- Na2HgBr2I2 in P1, triclinic, constrained to the Ag2HgBr2I2 lattice: HSE03+SOC computed smallest direct gap 2.819 eV
- Zn4InGaO7 in P6_3/mmc, hexagonal: HSE06 hybrid DFT computed smallest direct gap 2.780 eV
- LiAgGa2S4 in I-4, tetragonal: DD-r2SCANH computed smallest direct gap 3.774 eV
- GaAl3BAs5 in R3m, -1.5% biaxial strain in the (0001) plane: DFT (PBEsol) computed smallest direct gap 0.266 eV
- Mg2ZrO4 in Imma, orthorhombic: AM05 computed smallest direct gap 3.852 eV
- ordered Mg0.5Zn0.5SiSb1.5P0.5 in P1, triclinic: PBEsol+D3 computed smallest direct gap 0.728 eV
- Sr2P2O7 in C2/m, monoclinic, strained +3.38% in shear between [001] and [010]: DSH computed smallest direct gap 9.549 eV
- ordered Mg0.5Zn0.5Se in R3m, rhombohedral, at p = 3 GPa: MGGAC computed smallest direct gap 3.260 eV
- Ca2AlTaO6 in Fm-3m, cubic: HSEsol computed smallest direct gap 5.070 eV
- SrMoO4 in R-3m, rhombohedral, constrained to the SrUO4 lattice: N12 computed smallest direct gap 1.062 eV
- Be2Zn3SSe4 in R3m, at 4 GPa: HSE06 hybrid DFT computed smallest direct gap 3.186 eV
- Cu2HgSnS2Se2 in Fmm2, orthorhombic: LAK computed smallest direct gap 0.197 eV
- LuTaS4 in P2/c: r2SCAN meta-GGA computed smallest direct gap 1.373 eV
- ordered In0.5Al0.5N in Pmn2_1, orthorhombic, uniaxial strain ∥ [010]: -0.8%: HSE06 hybrid DFT computed smallest direct gap 2.253 eV; vs expt.: In0.5Al0.5N (alloy, wurtzite, P63mc): optical gap = 2.56 eV (film, sputtered on sapphire, degenerate n-type 10^20-10^21 cm-3, Burstein-Moss shifted)
- ZrSnPtS6 in P3m1, trigonal, strained +0.75% in shear between [1-100] and [0001]: HSE06+D3(BJ) computed smallest direct gap 1.846 eV, energy relative to the unstrained cell 0.066 meV/atom, shear stress 0.138 GPa
- Al2SbBi in I-42d, tetragonal: DFT (PBEsol) computed smallest direct gap 0.551 eV
- BiOF in R-3m, rhombohedral, constrained to the ErOF lattice: HSE06 hybrid DFT computed smallest direct gap 4.458 eV; vs expt.: unstrained BiOF (P4/nmm): band gap = 3.4 eV
- Cd3BeSe4 in R3m: HSE06 hybrid DFT computed smallest direct gap 1.790 eV
- ordered In0.5Al0.5Se in Cc, monoclinic: HSE06 hybrid DFT computed smallest direct gap 1.276 eV
- Mg2Cd3S3Se2 in R3m, -1.5% biaxial strain in the (0001) plane: HSE03 computed smallest direct gap 1.683 eV
- MgCdZn2S4 in Cm, +1.6% biaxial strain in the (001) plane: HISS computed smallest direct gap 3.536 eV
- ScGeSbSe4 in R3m: rVV10 computed smallest direct gap 0.248 eV
- rhombohedral LiNbO3 in R3c, rhombohedral: DFT (PBEsol) computed smallest direct gap 3.499 eV; vs expt.: smallest direct gap = 4.3 eV (single crystal, 298 K, direct transition)
- Si2CN4 in Aea2, orthorhombic, uniaxial strain ∥ [100]: +2.4%: GFN1-xTB (tight binding) computed smallest direct gap 4.095 eV
- KY2F7 in Cmmm, orthorhombic: DD-r2SCANH+SOC computed smallest direct gap 12.21 eV
- YLuO3 in Pnma: r2SCAN+D3(BJ)-ATM computed smallest direct gap 4.971 eV
- GaAl3N4 in R3m: BEEF-vdW computed smallest direct gap 3.061 eV; vs expt.: Al0.75Ga0.25N (alloy, wurtzite, P63mc): band gap = 5.25 eV (film, 300 K, deep-UV photoluminescence)
- SrGeF6 in R-3, rhombohedral: HSE06 hybrid DFT computed smallest direct gap 8.725 eV, shear modulus (Hill average) 10.21 GPa, Young's modulus (Hill average) 18.94 GPa, elastic constant C11 18.94 GPa, elastic constant C12 -10.14 GPa, elastic constant C13 3.99 GPa
- cristobalite-type PNO in I2_12_12_1, orthorhombic, under biaxial strain of +2% in the (010) plane: HSE06 hybrid DFT computed smallest direct gap 6.985 eV, energy relative to the unstrained cell 5.619 meV/atom, mean in-plane stress, positive in tension 3.814 GPa
- In3Al3Sb2As4 in P3m1, at 3 GPa: HSE06 hybrid DFT computed smallest direct gap 1.089 eV
- In4BAs2PSb2 in Cm: HSE06 hybrid DFT computed smallest direct gap 0.389 eV
- rhombohedral LaAlO3, under biaxial strain of +0.8% in the (10-10) plane: HSE06 hybrid DFT computed smallest direct gap 5.166 eV; vs expt.: unstrained LaAlO3 (R-3c): band gap = 5.6 eV (single crystal, optical measurement)